DFT results

With HSE, we obtain for Ti₂GaC (space group R3m) a volume of 14 Å³/atom.

With GGA-PBEsol, we obtain for Cu₂I₄BrCl (space group Pm) a volume of 30 Å³/atom.

Calculations on SnTiMoSe₆ (space group P3m1) with r²SCAN+rVV10 yield a density of states within about 0.2 eV of the Fermi level of 0.255 states/eV per atom.

With Stillinger-Weber (force field), we obtain for Cd4Zn3S6Se (space group R3m) (remark: without LO-TO splitting) a highest zone-center phonon frequency of 445 cm-1.

Calculations on Ti₄AlC₂S (space group P-6m2) with r²SCAN+rVV10 (remark: doubtful: it includes the strain energy of another functional's geometry) yield a formation energy of -1.1 eV/atom.

Calculations on TaPd (space group P4/nmm) (under uniaxial strain of -1% in the [100] direction) with r²SCAN yield a lattice constant c of 6.086 Å, a density of 14.53 g/cm³, a mean distance to the nearest neighbour of 2.697 Å, a shortest distance from Ta to its first shell of neighbours of 2.697 Å, a longest distance from Ta to its first shell of neighbours of 3.313 Å and a mean transverse strain of 0.433 %.

Calculations on YHfPt₆ (space group Cmmm) (Cmmm ordered phase) with MACE-MPA-0 (machine-learned potential) yield a formation energy of -1.1 eV/atom.

Calculations on Pb2CaNSb (space group P4/mmm) with GGA-PBEsol yield a formation energy of -0.2 eV/atom.

With r²SCAN+rVV10, we obtain for In₂ZrBr₆ (space group R-3) (remark: doubtful) a hole mass (harmonic mean over directions) of 0.958 m_e.

With r²SCAN+D3(BJ), we obtain for HfZrMoS₆ (space group P-31m) a volume of 21 Å³/atom.

Calculations on Cd6Rh2Pt (space group P-3m1) with GGA-PBEsol yield a formation energy of -0.1 eV/atom.

With r²SCAN+D3(BJ), we obtain for 1T-TiSe₂ (under uniaxial strain of -0.75% in the [1-100] direction) a volume of 22 Å³/atom. As measured, unstrained TiSe2 (P-3m1) has a volume of 21.60 Å³/atom (diffraction).

Calculations on Fe₅Si (space group C2/m) (NSP calculation) with r²SCAN+SOC yield a density of states within about 0.2 eV of the Fermi level of 1.500 states/eV per atom and an energy relative to the ferromagnetic start of 713.9 meV per Fe atom.

Calculations on HfSiCSn (space group Pmm2) with r²SCAN yield a volume of 19 Å³/atom.

With WC, we obtain for ScHfIn (space group P4/nmm) a density of states within about 0.2 eV of the Fermi level of 0.886 states/eV per atom.

With r²SCAN+D3(BJ), we obtain for Y3RhAgPdGa3 (space group P-6) a calculated band gap of 0.0 eV.

Calculations on Zr₂SnS₂Se₄ (space group P3m1) with HSE06+D3(BJ) yield a mean electron effective mass of 0.46 m_e.

Calculations on Ba₂SnSeS₆ (space group Pmn2₁) with HSE yield a calculated smallest direct gap of 1.587 eV.

With MS-B86bl, we obtain for 2H-NbSe2 (space group P63/mmc) (+1.5% uniaxial strain along [1-100]) a calculated band gap of 0.0 eV. Measurements on unstrained NbSe2 (P63/mmc) find a band gap of 0 eV (a metal, no gap).

Calculations on RuCoPtPd (space group Pmmm) (keeping the FeCoPtPd lattice) with DFT-LDA yield a density of states within about 0.2 eV of the Fermi level of 1.560 states/eV per atom, a mean Fermi velocity of 3.101 10⁵ m/s, a spin polarisation near the Fermi level of -12.00 % and a largest spin moment on one atom of 1.170 μB.

Calculations on HfCuSiAs (space group P4/nmm) (+0.75% shear, axes [001] and [100]) with GGA-PBEsol yield a density of states within about 0.2 eV of the Fermi level of 0.177 states/eV per atom, an energy relative to the unstrained cell of 0.221 meV/atom and a shear stress of 0.618 GPa.

Calculations on WMoSi₃C₅ (space group R3m) with MACE-MPA-0 (machine-learned potential) yield a formation energy of 0.1 eV/atom.

With PET-OMat-S (machine-learned potential), we obtain for BaHgIn (space group C2/m) (remark: without LO-TO splitting) a highest zone-center phonon frequency of 115 cm-1.

Calculations on PdCoSn (space group P4/nmm) with PBEsol+SOC yield a calculated band gap of 0.0 eV.

Calculations on TiCuB (space group Cmcm) with r²SCAN yield a volume of 11 Å³/atom.

With rVV10, we obtain for C₁₈H₈O₄ (space group P2₁/c) a hole mass (harmonic mean over directions) of 5.958 m_e.

With PET-OMAD-S (machine-learned potential), we obtain for NaAgBaFeV₂O₈ (space group P3m1) (-1% equibiaxial strain in (0001)) an energy relative to the unstrained cell of 1.604 meV/atom and a mean in-plane stress, positive in tension of -2.043 GPa.

With GGA-PBEsol, we obtain for HgZn4S3Se2 (space group I-4m2) a bulk modulus of 70 GPa.

Calculations on ScGeSbSe₄ (space group R3m) (+0.8% equibiaxial strain in (0001)) with rev-vdW-DF2 yield an energy relative to the unstrained cell of 0.794 meV/atom and a mean in-plane stress, positive in tension of 0.717 GPa.

Calculations on VMoPtNi (space group Pmmm) with r²SCAN yield a formation energy of -0.3 eV/atom.

Calculations on chalcopyrite MgGeP₂ (pressurized to 1.5 GPa) with OFR2 yield a volume of 21 Å³/atom.

Calculations on CuGa₂Te₄ (space group Fmm2) with HISS yield a calculated band gap of 0.0 eV.